Calculated properties

Calculations on monoclinic cupric fluoride in P2₁/c, #14 with MS2 yield a μ_spin(Cu) of 0.76 μB. Measurements on CuF2 (P21/c) find an ordered moment of 0.75 μB (for Cu, at 1.9 K, by neutron diffraction, on a powder).
Calculations on zinc-blende aluminium antimonide with RPBE yield a ν_TO(Γ) of 299 cm^-1. Experiment gives AlSb (F-43m) a zone-centre TO phonon of 318.8 cm⁻¹ (zincblende, 300 K, infrared reflection or Raman).